First-principles data

rhombohedral MgZnO2 (R-3m), +2% biaxial strain in (0001), no Poisson relaxation | GLLB-SC (remark: doubtful) | hole effective mass mh* harmonically averaged over directions: 1.179 m0
orthorhombic SnGeS2 (Cmc2_1) | DFT-LDA | hole effective mass mh* harmonically averaged over directions: 0.339 m0
triclinic LiBiV4O12 (P-1), at a pressure of 7.5 GPa | GGA-PBEsol | hole effective mass mh* harmonically averaged over directions: 0.809 m0
Sc6SSe4Te4, 2D sheet | DFT-LDA | hole effective mass mh* harmonically averaged over directions: 0.260 m0
ferroelectric orthorhombic zirconia, (001) biaxial strain, ε = +0.5% | GGA-PBEsol | hole effective mass mh* harmonically averaged over directions: 1.881 m0 | E_strain: 0.744 meV per atom | average in-plane stress (σxx + σyy)/2 (tensile > 0): 2.150 GPa
cotunnite-type stannous chloride, +4.5% biaxial strain in (100), no Poisson relaxation | GLLB-SC | hole effective mass mh* harmonically averaged over directions: 1.400 m0
orthorhombic Pb2TiSnO6 (Pmm2) | TPSS | hole effective mass mh* harmonically averaged over directions: 0.668 m0
MgZnCl4 (P-4m2), -2% uniaxial strain along [110] | DFT-LDA (remark: doubtful) | hole effective mass mh* harmonically averaged over directions: 1.685 m0
2H-silicon carbide, +1.5% biaxial strain in (0001), no Poisson relaxation | GGA-PBE | hole effective mass mh* harmonically averaged over directions: 0.589 m0 | E_strain: 8.392 meV per atom | average in-plane stress (σxx + σyy)/2 (tensile > 0): 8.290 GPa; vs observed: unstrained SiC (6H, P63mc): hole mass 1 m_e
monoclinic Ge3Si3N8 (C2) | r2SCAN+rVV10 (remark: doubtful) | hole effective mass mh* harmonically averaged over directions: 1.361 m0
orthorhombic CdZnSnO4 (Imma) | DFT-LDA (remark: doubtful) | hole effective mass mh* harmonically averaged over directions: 1.816 m0
cubic Ca2AlAsO6 (Fm-3m), at a pressure of 6 GPa | r2SCAN meta-GGA (remark: doubtful) | hole effective mass mh* harmonically averaged over directions: 0.930 m0
rhombohedral Bi2FeAlO6 (R3), (11-20) biaxial strain, ε = +2.4% | revTPSS (remark: doubtful) | hole effective mass mh* harmonically averaged over directions: 2.080 m0
rhombohedral YAl3O6 (R3), +0.8% [0001] uniaxial strain | GLLB-SC (remark: doubtful) | hole effective mass mh* harmonically averaged over directions: 1.238 m0
monoclinic HfZr2TiO8 (Pm), +3% biaxial strain in (001), no Poisson relaxation | GGA-PBE | hole effective mass mh* harmonically averaged over directions: 2.994 m0 | E_strain: 27.09 meV per atom | average in-plane stress (σxx + σyy)/2 (tensile > 0): 6.649 GPa
arsenopyrite (iron arsenic sulfide), (100) biaxial strain, ε = +2% | GGA-PBEsol (remark: doubtful) | hole effective mass mh* harmonically averaged over directions: 1.773 m0 | E_strain: 13.94 meV per atom
tetragonal LiAgIn2S4 (I-4) | WC | hole effective mass mh* harmonically averaged over directions: 0.459 m0
InGa3TeSe3 (P3m1), +1.2% shear strain between [1-100] and [11-20] | PBE+D3(BJ) (remark: doubtful: the gap is so narrow that the bands may be inverted) | hole effective mass mh* harmonically averaged over directions: 0.105 m0
rhombohedral SnSi4C5 (R3m), +3% biaxial strain in (0001), no Poisson relaxation | GFN1-xTB (tight binding) | hole effective mass mh* harmonically averaged over directions: 1.308 m0 | E_strain: 31.88 meV per atom | average in-plane stress (σxx + σyy)/2 (tensile > 0): 13.63 GPa
hexagonal In2SeS (P-6m2) | PBE+D3(BJ) | hole effective mass mh* harmonically averaged over directions: 0.155 m0
tetragonal CaCdF4 (P4/mmm), (100) biaxial strain, ε = +0.8% | DFT-LDA | hole effective mass mh* harmonically averaged over directions: 1.923 m0 | E_strain: 0.824 meV per atom | average in-plane stress (σxx + σyy)/2 (tensile > 0): 1.271 GPa
tetragonal Rb3Na2Br5 (I4/mmm), at a pressure of 6 GPa | PBE+D3(BJ) | hole effective mass mh* harmonically averaged over directions: 1.480 m0
monoclinic SnSi3O8 (C2/m) | revTPSS | hole effective mass mh* harmonically averaged over directions: 1.299 m0
2H-WSe2 (P63/mmc), +0.75% biaxial strain in the (0001) plane | r2SCAN meta-GGA | hole effective mass mh* harmonically averaged over directions: 0.799 m0; vs observed: WSe2 (monolayer, P63/mmc): hole mass 0.45 m_e (monolayer, temperature dependence of Shubnikov-de Haas oscillation amplitude)